Calculated properties

At the DFT-r2SCAN level, rhombohedral O2RaSr (space group R-3m) shows a formation energy of -2.70 eV per atom.
At the DFT-r2SCAN level, double perovskite La2LiNbO6 shows an electronic permittivity by r2SCAN of 4.59.
According to DFT-PBEsol, antifluorite sodium oxide has a net magnetic moment of 0.00 μB per atom.
According to DFT-HSE06, 15R-zinc sulphide (space group R3m) has a volume of 20.0 Å³ per atom. When ZnS (R3m) is measured, the volume is 19.85 Å³/atom (15-layer polytype, diffraction).